At the r2SCAN+rVV10 shifted to the HSE06 gap level, Br$_6$K$_2$U (space group P-31m) shows a zero-frequency electronic refractive index of 1.68, a high-frequency dielectric constant of 2.81, a refractive index n (λ = 589 nm) of 1.70, a long-wavelength birefringence of 0.016, a birefringence at a wavelength of 589 nm of 0.017 and an Abbe no. of 34.
According to DFT-r2SCAN, Cu$_2$La$_2$Rh$_5$Sb (space group P4/mbm) has a shortest Rh–Cu bond length of 2.52 Å, a shortest La–Cu bond length of 2.74 Å and a shortest Rh–Sb bond length of 2.84 Å.
At the r2SCAN+U level, CdCoF$_6$Li$_2$ (space group R3) shows a site-resolved magnetic moment (Co) of 2.64 Bohr magnetons.
At the DFT-r2SCAN level, trigonal lithium metaniobate shows a magnitude of e²qQ/h at the Nb site of 25.2 MHz, a position of the highest-frequency peak in the niobium NQR spectrum of 4.20 MHz, an O-site V$_{zz}$ of 2.04 ×10²¹ V/m², an oxygen electric field gradient (EFG) asymmetry parameter of 0.91, a magnitude of e²qQ/h at the O site of 1.26 MHz and a position of the highest-frequency peak in the oxygen NQR spectrum of 0.339 MHz. In the lab, LiNbO3 (R3c) shows a quadrupole coupling of 22.02 MHz (for Nb, for ⁹³Nb).
At the DFT-r2SCAN level, AgFSSr (space group P4/nmm) shows an Ag-site V$_{zz}$ of -1.47 ×10²¹ V/m², a silver electric field gradient (EFG) asymmetry parameter of 0.00, a Sr-site V$_{zz}$ of 2.36 ×10²¹ V/m², a strontium electric field gradient (EFG) asymmetry parameter of 0.00, a magnitude of e²qQ/h at the Sr site of 17.4 MHz and a position of the highest-frequency peak in the strontium NQR spectrum of 2.91 MHz.
At the DFT-r2SCAN level, Ba$_2$Ir$_3$O$_{12}$Sb (space group C2) shows a hole mass along the b-axis of 4.2 m_0, a valence-band hole effective mass at an angle of 3° to a of 6.7 m_0 and a valence-band hole effective mass at an angle of 3° to the reciprocal axis c* of 22 m_0.
According to r2SCAN + spin-orbit coupling, Cs$_2$KO$_3$Tl (space group C2/m) has a magnitude of the valence-band spin splitting of 0.00 meV, a spin-splitting parameter α of the valence band of 0.00 eV Å, a spin splitting Δ$_{CB}$ of 0.00 meV and a spin-splitting parameter α of the conduction band of 0.00 eV Å.
At the DFT-r2SCAN level, Cu$_2$Hf$_3$Zn$_9$ (space group Immm) shows a per-atom electron population of the occupied Hf(5d) states of 3.7, a Hf 5d-band center vs. E$_F$ (occupied states) of -2.12 eV, a per-atom electron population of the occupied Cu(3d) states of 9.8, a Cu 3d-band center vs. E$_F$ (occupied states) of -3.41 eV, a per-atom electron population of the occupied Zn(3d) states of 9.9 and a Zn 3d-band center vs. E$_F$ (occupied states) of -7.52 eV.
According to r2SCAN+U+rVV10, Cs4FeO3 (space group P-1) has an average Cs Bader charge of 0.76 e, an average Fe Bader charge of 1.13 e and an average O Bader charge of -1.39 e.
According to DFT-r2SCAN, YGeSb (space group Cmcm) has a σ$_{abs}$/V for a small spherical nanoparticle in water at λ = 400–700 nm of 15 μm²/μm³ and a σ$_{abs}$/V for a small spherical nanoparticle in water at λ = 700–1350 nm of 4.7 μm²/μm³.
According to r2SCAN+rVV10, Br$_5$NpSn (space group P2$_1$/m) has an electron m* (∥ b) of 14 m_0.
According to DFT-r2SCAN, NbNi2B2 (space group I4/mmm) has a bare intraband plasma frequency ħω_p of 5.11 eV, a minimum unscreened ħω_p over polarizations of 4.04 eV, a lowest plasmon frequency of 21.29 eV, a −Re(ε)/Im(ε) at a wavelength of 633 nm of 0.05, a total solar absorptance of an opaque surface of 40 % and a luminous transmittance T$_{lum}$ for a 10 nm thin film of 24 %.
At the r2SCAN+rVV10 level, In$_3$La$_2$Te$_6$Y (space group C2/m) shows an elastic stiffness C11 of 55.2 GPa, an elastic stiffness C12 of 14.6 GPa, an elastic stiffness C13 of 23.1 GPa, an elastic stiffness C22 of 54.9 GPa, an elastic stiffness C23 of 22.8 GPa and an elastic stiffness C33 of 51.5 GPa.
At the DFT-r2SCAN level, Ba2Pt3ZnSi4 (space group P-4m2) shows a Drude plasma frequency of 4.47 eV, a Fermi velocity v$_F$ (rms) of 5.89 ×10⁵ m/s, a resistivity–mean free path product (ρλ) of 15.1 ×10⁻¹⁶ Ω m², a minimum unscreened plasma frequency of 3.17 eV, a largest principal plasma frequency of 5.00 eV and a ρ × λ (best axis) of 12.3 ×10⁻¹⁶ Ω m².
According to DFT-HSE06, CsPb$_2$Pd (space group Cmcm) has a computed VBM–CBM gap of 0.00 eV.
According to DFT-r2SCAN, Pt$_2$Si$_2$Y (space group P4/nmm) has a shortest Pt–Si bond length of 2.39 Å and a shortest Y–Si bond length of 3.18 Å.